With r²SCAN+U, we obtain for Sr3TiVO7 in I4mm an E_form of -3.20 eV atom⁻¹. Calculations on a Sr2GaSbS5(1 0 0) slab in Pnma with r²SCAN+rVV10 yield a surface formation energy of 0.41 J m-2. Calculations on the (132) surface of LiPbCl3 in Cmcm with r²SCAN+rVV10 yield a surface formation energy of 0.32 J m-2. Calculations on LaMgNi4 in F-43m with PBEsol+DMFT at 600 K with a fixed double counting yield a DMFT magnetic-ion character of the band-edge states (lesser of the two edge values, 0 if there is no gap or a broad band defines it) of 0.00 %. Calculations on cubic double perovskite Sr2CrNbO6 with r²SCAN+U yield a magnetization M of 0.00 μ_B/atom. Calculations on Mg2Pt4Si3 in Cmce with DFT (r2SCAN) yield a mass per unit volume of 10.80 g/cm^3, a signed distance to the hull of all other phases (positive above) of 42 meV/atom, an energy of cohesion of 5.24 eV atom⁻¹ and a total density of states (TDOS) at EF of 0.32 per eV per atom. Calculations on TiFeAs in P-62m (u: 5.9, double counting: fixed, bands: pbesol, kelvin: 600) with PBEsol+DMFT at 600 K with U = 5.9 eV and a fixed double counting yield a DMFT magnetic-ion character of the band-edge states (lesser of the two edge values, 0 if there is no gap or a broad band defines it) of 0.00 %. Calculations on CdAsP in I2_12_12_1 with AFQMC on the volume (against r²SCAN) yield a relative change in cell volume on going from DFT to auxiliary-field QMC of -2.2 %. With DFT (r2SCAN), we obtain for K4Pb3O8 in R-3m a modulus of elasticity in shear of 22 GPa and a Young's modulus E of 59 GPa. Calculations on ThGeSe in I4/mmm with the RPA on the volume (on r²SCAN's orbitals) yield a V0 (RPA) of 23.82 Å³/atom. With r²SCAN+rVV10, we obtain for Ag2CdSiO4 in I-4 a mass per unit volume of 6.67 g/cm^3, a signed distance to the hull of all other phases (positive above) of 71 meV/atom and an energy of cohesion of 4.48 eV atom⁻¹. With hybrid DFT (HSE06), we obtain for KCu2TaSe4 in Ama2 a calculated band gap of 2.49 eV. With r²SCAN+rVV10, we obtain for β-tellurium(I) iodide in C2/m a mean atomic volume of 38.7 Å³/atom. Experiment gives it a volume of 37.97 Å³/atom (diffraction). With hybrid DFT (HSE06), we obtain for KBaBO3 in C2/m a calculated band gap of 5.26 eV. With r²SCAN+rVV10, we obtain for CsTa(PO4)2 in C2/m a modulus of elasticity in shear of 22 GPa and a Young's modulus E of 55 GPa. Calculations on KTeF5 (potassium pentafluorotellurate(IV)) in Pbcm with DFT (r2SCAN) yield a mean atomic volume of 17.3 Å³/atom. Experiment gives KTeF5 (Pbcm) a volume of 17.48 Å³/atom (diffraction).